DFT results

Within r2SCAN+rVV10+SOC, PbSnSTe (P21/m) is found to have a volume of 28.9 Å³/atom. LaPtP (P-6m2, no. 187) was studied in r²SCAN, where its density equals 9.520 g/cm³, its mean distance to the nearest neighbour equals 2.693 Å, its lattice constant a equals 4.232 Å, its lattice constant c equals 4.104 Å and its mean distance from the Pt site to its 3 nearest neighbours equals 2.444 Å. Within SCAN+rVV10, HfIrCu (Cmcm, no. 63) (-0.75% (010) biaxial strain) is found to have a density of states within about 0.2 eV of the Fermi level of 0.534 states/eV per atom. FeCo2Rh (I-4m2, no. 119) (under 4 GPa pressure) was studied in PBEsol, where its lowest optical phonon at the zone centre (negative if imaginary) equals 161.8 cm⁻¹. Within PBEsol, Ti4Ru4C3N (I4mm, no. 107) is found to have an energy of formation of -0.72 eV/atom. TaAu5 (P4/mmm, no. 123) was studied in r²SCAN, where its volume equals 17.5 Å³/atom. alpha′-Ag3In (Pm-3m) (+1% uniaxial strain along [111]) was studied in AM05 (remark: doubtful: the k-mesh, or the interpolation on it, may be too coarse), where its energy relative to the unstrained cell equals 0.210 meV/atom and its uniaxial stress, positive in tension equals 0.610 GPa. Within r²SCAN, NbP2 (C2/m, no. 12) (+0.5% (001) biaxial strain) is found to have a longest distance from P to its first shell of neighbours of 2.916 Å and a strain normal to the (001) plane of -0.326 %. Within SevenNet-l3i5 (machine-learned potential), VRh (Cmmm, no. 65) is found to have a lowest optical phonon at the zone centre (negative if imaginary) of 79.96 cm⁻¹. Cu2ZnIn2Se3S2 (Cm, no. 8) was studied in SevenNet-0 (machine-learned potential), where its transverse speed of sound in a polycrystal equals 1.867 km/s and its elastic Debye temperature equals 217.9 K. Within r²SCAN, SrIn2O4 (Pnma) is found to have a lowest optical phonon at the zone centre (negative if imaginary) of 71.34 cm⁻¹, a mean electronic relative permittivity of 4.183 and a long-wavelength refractive index (mean over directions) of 2.045. Within PBEsol, ordered In0.25Ga0.5Al0.25As0.25Sb0.75 (Cm, no. 8) is found to have a shear modulus (Hill average) of 29.61 GPa, a Young's modulus (Hill average) of 74.95 GPa, a highest zone-centre vibration of the computed cell of 332.2 cm⁻¹, an energy of mixing from Ga3AlAsSb3 and In3AlAsSb3 in the Cm structure of -10.05 meV/atom, a Poisson's ratio (Hill average) of 0.266 and a Vickers hardness (empirical estimate) of 4.471 GPa. ordered PdIn0.75Ga0.25Sn (P-43m, no. 215) was studied in PBEsol, where its density of states within about 0.4 eV of the Fermi level equals 0.369 states/eV per atom, its highest zone-centre vibration of the computed cell equals 180.2 cm⁻¹ and its energy of mixing from PdInSn and PdGaSn in the F-43m structure equals 4.538 meV/atom. Within r²SCAN, 27R-SiC (ε_[1-100] = +1.5%, uniaxial) (remark: without LO-TO splitting) is found to have a top optical phonon of 957 cm-1. Experiment gives unstrained SiC (3-layer polytype, F-43m) a highest zone-centre phonon of 795 cm⁻¹ (Raman). Zr2Ta3Ir (R-3m, no. 166) was studied in r²SCAN, where its resistivity from phonons at 300 K (in the basal plane) equals 20.78 μΩ cm, its resistivity from phonons at 300 K (along c) equals 14.66 μΩ cm, its electron-phonon coupling constant λ equals 0.202 and its electrons' mean free path at 300 K equals 14.37 nm. β-Bi2Ti4O11 was studied in r²SCAN, where its calculated band gap equals 2.51 eV. Experimentally, Bi2Ti4O11 (monoclinic, C2/c) has an optical gap of 3.24 eV (powder, UV-Vis diffuse reflectance). Within PBEsol, ordered Sc0.2In0.6Ga0.2N (R3m, no. 160) ((0001) in-plane biaxial strain of -2.25%, no out-of-plane cell relaxation) (remark: without LO-TO splitting) is found to have a top optical phonon of 708 cm-1. Within LDA, Au2InAl3 (P-4m2) is found to have an energy of formation of -0.36 eV/atom. RhPS (P213) (on the lattice of RhPSe) was studied in PBEsol+DMFT, where its calculated band gap equals 1.53 eV. Ga2Al3BN2As4 (Cm, no. 8) was studied in PBEsol, where its density equals 4.479 g/cm³, its mean distance to the nearest neighbour equals 2.061 Å, its lattice constant a equals 19.03 Å, its lattice constant b equals 3.598 Å, its lattice constant c equals 6.407 Å and its β of the conventional cell equals 109.2 °. Within PBEsol, K2Ca2PAs (P4mm) is found to have an elastic constant C13 of 18.29 GPa, an elastic constant C33 of 40.38 GPa, an elastic constant C44 of 6.35 GPa, a Poisson's ratio (Hill average) of 0.299, a longitudinal speed of sound in a polycrystal of 4.142 km/s and a transverse speed of sound in a polycrystal of 2.219 km/s. chalcopyrite CdSiP2 was studied in HSE06, where its volume equals 21.2 Å³/atom. ordered AgInSe1.5Te0.5 (C2, no. 5) was studied in PET-OMAD-S+D3(BJ) (machine-learned potential), where its shear modulus (Hill average) equals 12.61 GPa, its Young's modulus (Hill average) equals 34.99 GPa, its Poisson's ratio (Hill average) equals 0.387, its longitudinal speed of sound in a polycrystal equals 3.357 km/s, its transverse speed of sound in a polycrystal equals 1.440 km/s and its elastic Debye temperature equals 160.2 K. Sc2HfAlC (P4/mmm, no. 123) was studied in rev-vdW-DF2 (remark: doubtful: it includes the strain energy of another functional's geometry), where its energy of formation equals -0.65 eV/atom. Within r²SCAN, SrCu4P2 (R-3m, no. 166) is found to have an energy of formation of -0.47 eV/atom. RbAlIn2I6 (R3, no. 146) was studied in r²SCAN (remark: without LO-TO splitting), where its top optical phonon equals 212 cm-1. Ba2YSbO6 (R-3, no. 148) was studied in r²SCAN, where its volume equals 15.0 Å³/atom. Within PET-OMat-S (machine-learned potential), ordered Ta0.75Nb0.25Cr2 (P-4m2, no. 115) (remark: without LO-TO splitting) is found to have a top optical phonon of 401 cm-1. Within PET-OMat-S (machine-learned potential), Mn3Co4Ge2 (P-3m1) is found to have an energy of formation of -0.17 eV/atom. Within vdW-DF3-opt1, VP4 (C2/m, no. 12) is found to have an energy of formation of -0.39 eV/atom. CdGeSe2 (P4/mmm, no. 123) was studied in SevenNet-0 (machine-learned potential), where its shear modulus (Hill average) equals 32.40 GPa, its Young's modulus (Hill average) equals 81.98 GPa, its elastic constant C11 equals 98.25 GPa, its elastic constant C12 equals 50.71 GPa, its elastic constant C13 equals 25.90 GPa and its elastic constant C33 equals 122.1 GPa. Cs2TeO4 (I4/mmm, no. 139) was studied in r²SCAN, where its hole mass (harmonic mean over directions) equals 1.723 m_e.